[EAM (force field)] Fe-Ni compound Fe7Ni (space group Im-3m), -1.6% isotropic strain within the (111) plane: cell volume per atom = 11 Å³ per atom
[PBEsol] HfRuN (space group Pm): enthalpy of formation = -0.7 eV per atom
[r²SCAN] CSi13 (space group R3): isotropic aggregate VS = 5.622 km s⁻¹, θD from the mean sound velocity = 701.0 K
[PBEsol] TaOBrI, sheet: ionization potential = 5.1 eV
[PBEsol] Na3As (trisodium arsenide) (space group P63/mmc): elastic stiffness c44 = 10.30 GPa, polycrystalline Poisson's ratio ν (Hill average) = 0.253, longitudinal wave velocity of the polycrystalline aggregate = 4.184 km s⁻¹, isotropic aggregate VS = 2.407 km s⁻¹, θD from the mean sound velocity = 273.0 K
[HSE06] SrSnTi2O6 (strontium tin titanium oxide) (space group Amm2): calculated VBM–CBM gap = 2.8 eV
[PBEsol+SOC] Ni2AsSb (space group P-6m2), under 4 GPa pressure: DOS near EF (about ±0.2 eV) = 0.493 states/eV per atom, mean Fermi speed = 5.863 10⁵ m/s
[PBE] NbW2CN2 (space group P3m1) (remark: doubtful: it includes the strain energy of another functional's geometry): enthalpy of formation = -0.1 eV per atom
[HSE06] Mg2AsCl (space group R3m), +3% biaxial strain in the (0001) plane: calculated VBM–CBM gap = 0.7 eV
[PBE] SnSi3 (tin silicide) (space group P-4m2), +3% isotropic strain within the (001) plane: lowest zone-center optical phonon frequency (negative if imaginary) = 102.7 cm⁻¹
[PET-OMat-S (machine-learned potential)] Ba2BiSbS6 (space group Fm-3m): cell volume per atom = 28 Å³ per atom
[PBEsol] titanium(IV) oxide-II (space group Pbcn), +1% [001] uniaxial strain: largest Ti–ligand distance in the first coordination shell = 2.080 angstrom, mean ε_trans = -0.324 %
[PBE] Mn6InZnN2 (space group P4/mmm): total magnetic moment per atom = 0.8 Bohr magnetons per atom
[r²SCAN] Fe3Ni3Cd2C2 (iron nickel cadmium carbide) (space group P4mm): total magnetic moment per atom = 0.7 Bohr magnetons per atom
[GW (G₀W₀@PBE)] BaSrTi2O6 (BST 50/50) (space group Cm): calculated smallest valence-to-conduction band gap at the same k-point = 3.909 eV; vs measured: BaSrTi2O6 (alloy, Pm-3m): smallest direct gap = 3.96 eV (film, optical transmittance)
[PBE] berlinite (aluminium orthophosphate) (space group P3221): calculated smallest valence-to-conduction band gap at the same k-point = 5.881 eV
[PET-MAD-S 1.6 (machine-learned potential)] Ca-Zr-Rh-In compound CaZrRh2In10 (space group Pmmm), -1.2% [001] uniaxial strain: cell volume per atom = 22 Å³ per atom
[AM05] GaAlAs2 (gallium aluminum arsenide) (space group P3m1), +2% isotropic strain within the (0001) plane (remark: without LO-TO splitting): highest phonon wavenumber at q = 0 (without LO–TO splitting) = 345 cm⁻¹
[r²SCAN] Zr2CN (space group P4/mmm), +2.25% uniaxial strain along [100]: lowest zone-center optical phonon frequency (negative if imaginary) = 207.8 cm⁻¹
[LDA] rhombohedral elemental antimony (space group R-3m), +2.4% isotropic strain within the (0001) plane: strain energy per atom = 10.38 meV atom⁻¹, direction-averaged in-plane stress σip (positive for tension) = 2.369 GPa
[r²SCAN] Hf2SnO6 (hafnium tin oxide) (space group P-3m1): hole effective mass mh* harmonically averaged over directions = 0.966 mₑ
[PBEsol+D3(BJ)] AlInN2 (aluminum indium nitride) (space group P-6m2): cell volume per atom = 16 Å³ per atom
[PET-MAD-S 1.6 (machine-learned potential)] Ge5Si3 (space group Cm), +3% biaxial strain in the (001) plane: strain energy per atom = 17.55 meV atom⁻¹, direction-averaged in-plane stress σip (positive for tension) = 4.104 GPa
[revPBE] Al3PAs2 (space group Imm2), +1% [100] uniaxial strain: cell volume per atom = 23 Å³ per atom